Compound & Symmetry & Case & lab value & Functional & Ionization potential [eV] \\
\hline
orthorhombic antimony selenide & Pnma & (201) face, terminated by Se over Sb, from the bulk band edges & Sb2Se3 (orthorhombic, Pbnm setting, Pnma): ionisation energy = 5.13 eV ((100) face, XPS valence band edge and secondary electron cut-off) & r2SCAN+rVV10 & 5.32 \\
α-zirconium oxide phosphate & C2/m & (001) face, terminated by ZrO$_{3}$ over OP, from the bulk band edges & - & r2SCAN & 6.72 \\